Calculated properties

Formula & Space group & Functional & V/N [A^3/atom] & experiment \\
\hline
GaRh5Ca2Si2 & P4/mbm, #127 & r²SCAN & 16 & - \\
Ba3Sb4O & P21/c, #14 & r2SCAN+rVV10 & 34 & - \\
NiCoHf4 & I422, #97 & r²SCAN & 18 & - \\
Al3Sr8 & P-1, #2 & r²SCAN & 40 & - \\
CuNi2Cr & P4/mmm, #123 & r²SCAN & 11 & - \\
FeCrZr & Amm2, #38 & r²SCAN & 16 & - \\
Fe3VZr2 & R-3m, #166 & r²SCAN & 15 & - \\
Bi2NpO6 & Pnnm & r²SCAN & 17 & - \\
Pt3Ni & P63/mmc, #194 & r²SCAN & 14 & - \\
GaAgPoSe & I212121, #24 & r2SCAN+rVV10 & 28 & - \\
SrPF6Cl & R3m, #160 & r²SCAN & 16 & - \\
CaPtBi & P63mc & r²SCAN & 24 & - \\
VCrMg14O16 & Pmmm, #47 & r2SCAN+U & 9 & - \\
Rh3LaSb & Imma, #74 & r²SCAN & 19 & - \\
WNa2Te4O12 & C2/c, #15 & r²SCAN & 14 & - \\
PaTlK2Te4 & P2/m, #10 & r2SCAN+rVV10 & 38 & - \\
lutetium tungstate & Pbcn, #60 & r²SCAN & 20 & - \\
SnZnMg & P63mc, #186 & r²SCAN & 21 & - \\
telluronevskite (Bi3TeSe2) & P-3m1 & r2SCAN+rVV10 & 32 & - \\
MnBi3Tl4S8 & R-3m, #166 & r2SCAN+rVV10 & 25 & - \\
HfAgTlSe3 & P21/m, #11 & r2SCAN+rVV10 & 25 & - \\
DyAsTe & Pnma, #62 & r²SCAN & 25 & volume = 24.71 Å³/atom (153 K, diffraction) \\
NaAgCu2F8 & I-4 & r2SCAN+U & 12 & - \\
MnAuTe2 & R-3m & r2SCAN+rVV10 & 28 & - \\